DFT results

crystal, symmetry, functional, remark, highest Γ-point phonon frequency [1/cm], measured
Nd3CuSiS7, P63, DFT (r2SCAN), without LO-TO splitting, 554, -
CsLiN2H4S2O6, "P-1, No. 2", DFT (r2SCAN), without LO-TO splitting, 3477, -
hafnium tin carbide MAX phase, "P63/mmc, No. 194", DFT (r2SCAN), without LO-TO splitting, 583, -
zinc orthosilicate-II, -, DFT (r2SCAN), without LO-TO splitting, 926, -
Cu3PS4, I-42m, DFT (r2SCAN), without LO-TO splitting, 464, "Cu3PS4 (Pmn21): highest zone-centre phonon 539 cm⁻¹ (298 K, A' mode, IR and Raman)"
cubic caesium germanium bromide, "Pm-3m, No. 221", r2SCAN+rVV10, has imaginary modes; without LO-TO splitting, 81, "CsGeBr3 (R3m): highest zone-centre phonon 160 cm⁻¹ (powder, unpolarised Raman)"
CsHSeO4 (caesium hydrogen selenate), "P21/c, No. 14", DFT (r2SCAN), without LO-TO splitting, 2898, -
SrBiO3, "R-3c, No. 167", DFT (r2SCAN), has imaginary modes; without LO-TO splitting, 490, -
In3GaSb4, I-42m, r2SCAN+rVV10, without LO-TO splitting, 207, -
SrTiSi2O7, "Cmcm, No. 63", DFT (r2SCAN), without LO-TO splitting, 1250, -
SiP2Se6, "R3, No. 146", r2SCAN+rVV10, without LO-TO splitting, 496, -
Mn4P6N12S, "I-43m, No. 217", DFT (r2SCAN), without LO-TO splitting, 1147, -
CsTiP2O7, "P21/c, No. 14", r2SCAN+U, without LO-TO splitting, 1229, -
AgRuO4, I-4, DFT (r2SCAN), without LO-TO splitting, 820, -
Gd3AlO6, "Cmc21, No. 36", DFT (r2SCAN), without LO-TO splitting, 744, -
CaAu2GeSe2S2, "C2, No. 5", r2SCAN+rVV10, without LO-TO splitting, 360, -
HfTa(AsO4)3, "R3c, No. 161", DFT (r2SCAN), has imaginary modes; without LO-TO splitting, 1068, -
BaZnTe2O7, Ama2, DFT (r2SCAN), without LO-TO splitting, 787, -
Ba2ZnRhO6, Fm-3m, DFT (r2SCAN), without LO-TO splitting, 674, -
Zr5Sb3S, P63/mcm, DFT (r2SCAN), without LO-TO splitting, 406, -
C4H3KN2O4, "C2/c, No. 15", r2SCAN+rVV10, without LO-TO splitting, 3158, -
Mg3WN4, Pmn21, DFT (r2SCAN), without LO-TO splitting, 917, -
K3SbSeS3, R3c, r2SCAN+rVV10, without LO-TO splitting, 370, -
Hf2Al, "I4/mcm, No. 140", DFT (r2SCAN), without LO-TO splitting, 418, -